NbAsS (Immm), -1.5% uniaxial strain along [001]
functional: PBEsol
a-axis lattice constant: 3.493 Å
cell parameter along the b axis: 4.980 Å
unit-cell edge length c: 11.69 Å
mass per unit volume: 6.532 g/cm^3
average nearest-neighbour interatomic distance: 2.509 Å
shortest S–neighbor distance in the first coordination shell: 2.540 Å

Ti2Si5C7 (R3m)
functional: HSE06
a-axis lattice constant: 3.136 Å
unit-cell edge length c: 54.41 Å
mass per unit volume: 3.442 g/cm^3
average nearest-neighbour interatomic distance: 1.904 Å

In3Al2AsSb4 (R3m), at 0.5 GPa
functional: r2SCAN
a-axis lattice constant: 4.452 Å
unit-cell edge length c: 54.43 Å
mass per unit volume: 5.121 g/cm^3
average nearest-neighbour interatomic distance: 2.664 Å
shortest Al–neighbor distance in the first coordination shell: 2.452 Å
maximum first-shell Al–neighbour separation r_max: 2.702 Å

Al3P2As (I-4m2, tetragonal)
functional: r2SCAN
a-axis lattice constant: 3.917 Å
unit-cell edge length c: 16.61 Å
mass per unit volume: 2.838 g/cm^3
average nearest-neighbour interatomic distance: 2.389 Å
shortest Al–neighbor distance in the first coordination shell: 2.380 Å
maximum first-shell Al–neighbour separation r_max: 2.436 Å

TaSi (Pnma, orthorhombic)
functional: r2SCAN
a-axis lattice constant: 6.404 Å
cell parameter along the b axis: 3.823 Å
unit-cell edge length c: 4.952 Å
mass per unit volume: 11.45 g/cm^3
average nearest-neighbour interatomic distance: 2.494 Å
shortest Ta–neighbor distance in the first coordination shell: 2.576 Å

PdS2Cl6 (P-1), at 3 GPa
functional: HSE06+D3
a-axis lattice constant: 4.059 Å
cell parameter along the b axis: 6.638 Å
unit-cell edge length c: 7.911 Å
mass per unit volume: 3.136 g/cm^3
average nearest-neighbour interatomic distance: 2.087 Å
shortest Cl–neighbor distance in the first coordination shell: 1.985 Å

wurtzite CdS (P6_3mc, hexagonal)
functional: r2SCAN
a-axis lattice constant: 4.168 Å
unit-cell edge length c: 6.773 Å
mass per unit volume: 4.709 g/cm^3
average nearest-neighbour interatomic distance: 2.547 Å
shortest Cd–neighbor distance in the first coordination shell: 2.547 Å
maximum first-shell Cd–neighbour separation r_max: 2.552 Å
measured: a = 4.139, c = 6.719 Å (X-ray diffraction), density 4.82 g/cm³ (300 K)

BaSrAu4Ag2Zn4 (C2/m, monoclinic), at 6 GPa
functional: r2SCAN
a-axis lattice constant: 15.91 Å
cell parameter along the b axis: 4.436 Å
unit-cell edge length c: 7.688 Å
mass per unit volume: 10.41 g/cm^3
average nearest-neighbour interatomic distance: 2.719 Å
shortest Au–neighbor distance in the first coordination shell: 2.554 Å

HgZnSeS (Cc, monoclinic), ε_[010] = -2.4%, uniaxial
functional: HSE06
a-axis lattice constant: 8.230 Å
cell parameter along the b axis: 8.032 Å
unit-cell edge length c: 7.110 Å
mass per unit volume: 6.490 g/cm^3
average nearest-neighbour interatomic distance: 2.428 Å
shortest Hg–neighbor distance in the first coordination shell: 2.556 Å

RbCaSbCl6 (P312, trigonal)
functional: HSE06
a-axis lattice constant: 7.093 Å
unit-cell edge length c: 7.205 Å
mass per unit volume: 2.433 g/cm^3
average nearest-neighbour interatomic distance: 2.752 Å

Sc3AlN4 (Pm-3m, cubic), at 4 GPa
functional: HSE06
a-axis lattice constant: 4.385 Å
mass per unit volume: 4.290 g/cm^3
average nearest-neighbour interatomic distance: 2.193 Å
shortest N–neighbor distance in the first coordination shell: 2.193 Å
maximum first-shell N–neighbour separation r_max: 2.193 Å
ΔV/V_0: -1.710 %

CoPt2Cu (C2/m, monoclinic)
functional: r2SCAN
a-axis lattice constant: 4.686 Å
cell parameter along the b axis: 2.705 Å
unit-cell edge length c: 8.689 Å
mass per unit volume: 15.72 g/cm^3
average nearest-neighbour interatomic distance: 2.637 Å
average distance between Cu and its 12 nearest neighbours: 2.685 Å

Mg4VO5 (I4/m, tetragonal)
functional: r2SCAN
remark: not the ground state
a-axis lattice constant: 6.682 Å
unit-cell edge length c: 4.245 Å
mass per unit volume: 3.998 g/cm^3
average nearest-neighbour interatomic distance: 2.088 Å

wurtzite SiGe (P6_3mc, hexagonal)
functional: r2SCAN
a-axis lattice constant: 3.903 Å
unit-cell edge length c: 6.452 Å
mass per unit volume: 3.929 g/cm^3
average nearest-neighbour interatomic distance: 2.396 Å
shortest Ge–neighbor distance in the first coordination shell: 2.396 Å
maximum first-shell Ge–neighbour separation r_max: 2.413 Å

Mg3HgS2Se2 (R3m)
functional: r2SCAN
a-axis lattice constant: 4.156 Å
unit-cell edge length c: 40.56 Å
mass per unit volume: 4.070 g/cm^3
average nearest-neighbour interatomic distance: 2.515 Å

GaAlN2 (R-3m, rhombohedral), at 6 GPa
functional: r2SCAN
a-axis lattice constant: 2.899 Å
unit-cell edge length c: 28.45 Å
mass per unit volume: 6.001 g/cm^3
average nearest-neighbour interatomic distance: 2.041 Å
shortest Ga–neighbor distance in the first coordination shell: 2.072 Å
maximum first-shell Ga–neighbour separation r_max: 2.081 Å

NaCaLaF6 (P3), -1% biaxial strain in the (0001) plane
functional: r2SCAN
a-axis lattice constant: 5.995 Å
unit-cell edge length c: 3.789 Å
mass per unit volume: 4.449 g/cm^3
average nearest-neighbour interatomic distance: 2.315 Å
shortest Na–neighbor distance in the first coordination shell: 2.287 Å
maximum first-shell Na–neighbour separation r_max: 2.322 Å

ScAl3N4 (P3m1, trigonal), biaxial ε_∥ = -1%, (0001) plane
functional: r2SCAN
a-axis lattice constant: 3.163 Å
unit-cell edge length c: 10.36 Å
mass per unit volume: 3.366 g/cm^3
average nearest-neighbour interatomic distance: 1.909 Å
shortest N–neighbor distance in the first coordination shell: 1.881 Å
maximum first-shell N–neighbour separation r_max: 2.160 Å

VPd (P4/nmm, tetragonal)
functional: r2SCAN
a-axis lattice constant: 3.053 Å
unit-cell edge length c: 6.070 Å
mass per unit volume: 9.240 g/cm^3
average nearest-neighbour interatomic distance: 2.566 Å
average distance between V and its 14 nearest neighbours: 2.787 Å

InGaAlN3 (P3m1, trigonal), biaxial ε_∥ = -1%, (11-20) plane
functional: r2SCAN
a-axis lattice constant: 3.244 Å
unit-cell edge length c: 8.001 Å
mass per unit volume: 5.725 g/cm^3
average nearest-neighbour interatomic distance: 1.929 Å
shortest In–neighbor distance in the first coordination shell: 2.077 Å
maximum first-shell In–neighbour separation r_max: 2.170 Å

CaPtGaAl2 (I4mm)
functional: r2SCAN
a-axis lattice constant: 4.167 Å
unit-cell edge length c: 11.04 Å
mass per unit volume: 6.221 g/cm^3
average nearest-neighbour interatomic distance: 2.630 Å

Y2AsN (P4/mmm)
functional: r2SCAN
a-axis lattice constant: 3.833 Å
unit-cell edge length c: 5.452 Å
mass per unit volume: 5.531 g/cm^3
average nearest-neighbour interatomic distance: 2.710 Å
shortest As–neighbor distance in the first coordination shell: 2.710 Å
maximum first-shell As–neighbour separation r_max: 2.726 Å

AgIn2NiBiSb (C2, monoclinic), at 2 GPa
functional: r2SCAN
a-axis lattice constant: 5.585 Å
cell parameter along the b axis: 9.817 Å
unit-cell edge length c: 5.396 Å
mass per unit volume: 9.393 g/cm^3
average nearest-neighbour interatomic distance: 2.843 Å
shortest In–neighbor distance in the first coordination shell: 2.887 Å

In2TaNbO8 (P2), +0.75% biaxial strain in the (010) plane
functional: r2SCAN
a-axis lattice constant: 4.886 Å
cell parameter along the b axis: 5.753 Å
unit-cell edge length c: 5.201 Å
mass per unit volume: 7.174 g/cm^3
average nearest-neighbour interatomic distance: 1.963 Å
shortest Ta–neighbor distance in the first coordination shell: 1.898 Å

In3AlSb4 (P-43m, cubic)
functional: r2SCAN
a-axis lattice constant: 6.456 Å
mass per unit volume: 5.299 g/cm^3
average nearest-neighbour interatomic distance: 2.748 Å

InBr (Cmcm, orthorhombic)
functional: PBEsol
a-axis lattice constant: 4.470 Å
cell parameter along the b axis: 12.03 Å
unit-cell edge length c: 4.498 Å
mass per unit volume: 5.346 g/cm^3
average nearest-neighbour interatomic distance: 2.986 Å
average distance between Br and its 5 nearest neighbours: 3.170 Å
measured: a = 4.46, b = 12.39, c = 4.73 Å (diffraction, on the paper's own axes), density 4.96 g/cm³ (orthorhombic)

Sn2GeSi (C2, monoclinic)
functional: PBEsol
a-axis lattice constant: 8.564 Å
cell parameter along the b axis: 8.567 Å
unit-cell edge length c: 7.315 Å
mass per unit volume: 5.119 g/cm^3
average nearest-neighbour interatomic distance: 2.498 Å
∠(a, c) of the conventional cell: 125.2 deg

TiSi3C4 (P3m1, trigonal), at 7.5 GPa
functional: r2SCAN
a-axis lattice constant: 3.091 Å
unit-cell edge length c: 10.29 Å
mass per unit volume: 3.515 g/cm^3
average nearest-neighbour interatomic distance: 1.885 Å
shortest Si–neighbor distance in the first coordination shell: 1.858 Å
maximum first-shell Si–neighbour separation r_max: 1.886 Å

NaCd2InS4 (I-42m)
functional: r2SCAN
a-axis lattice constant: 6.070 Å
unit-cell edge length c: 11.29 Å
mass per unit volume: 3.919 g/cm^3
average nearest-neighbour interatomic distance: 2.521 Å
average distance between S and its 4 nearest neighbours: 2.571 Å

SrInGeH (P3m1)
functional: HSE06
a-axis lattice constant: 4.438 Å
unit-cell edge length c: 5.155 Å
mass per unit volume: 5.212 g/cm^3
average nearest-neighbour interatomic distance: 2.283 Å

NOClF4 (I4cm, tetragonal), at 3 GPa
functional: r²SCAN+D3(BJ)
a-axis lattice constant: 5.958 Å
unit-cell edge length c: 9.952 Å
mass per unit volume: 2.660 g/cm^3
average nearest-neighbour interatomic distance: 1.588 Å
shortest Cl–neighbor distance in the first coordination shell: 1.734 Å
maximum first-shell Cl–neighbour separation r_max: 1.880 Å

AuGeTe4 (C2/m), +1.2% biaxial strain in the (010) plane
functional: PBEsol
a-axis lattice constant: 12.78 Å
cell parameter along the b axis: 4.123 Å
unit-cell edge length c: 7.170 Å
mass per unit volume: 8.230 g/cm^3
average nearest-neighbour interatomic distance: 2.822 Å
shortest Te–neighbor distance in the first coordination shell: 2.785 Å